Pb2TiHfO6 (P4mm, No. 99) | PBE (remark: doubtful: it includes the strain energy of another functional's geometry) | E_f -2.36 eV per atom
TaSi7C8 (R3m, No. 160), +2.4% uniaxial strain along [0001] | PBE (remark: doubtful: the average over energy may be far from the value at the Fermi level itself, and can even change the other way) | DOS within ~0.4 eV of EF 0.152 states/eV per atom
ferroelectric LN | PBE | hole effective mass (harmonic mean over directions) 2.035 m0
Mg4Sb2O9 (P-3c1, No. 165) | HSE06 | theoretical Eg (direct) 4.452 eV
InGaAlAs3 (Fdd2, No. 43) | PW91 (remark: doubtful: it includes the strain energy of another functional's geometry) | ΔE vs. Cm order 3.858 meV/atom
beta-indium monoselenide | PBE+D3(BJ) | K0 28 GPa [measured: InSe (3-layer polytype, R3m): bulk modulus = 35 GPa (ultrasonic measurement)]
CrCoCuPb (F-43m, No. 216) | MACE-MPA-0 (machine-learned potential) | lowest q = 0 optical phonon frequency ν_opt (minus sign if imaginary) 113.6 cm-1
Cd4S2SeTe (P3m1) | PBE | isotropic shear modulus μ (Hill approximation) 14.60 GPa | Young's modulus (Voigt–Reuss–Hill average) 39.52 GPa | elastic stiffness c11 65.14 GPa | elastic stiffness c12 37.84 GPa | elastic stiffness c13 30.76 GPa | elastic stiffness c33 76.48 GPa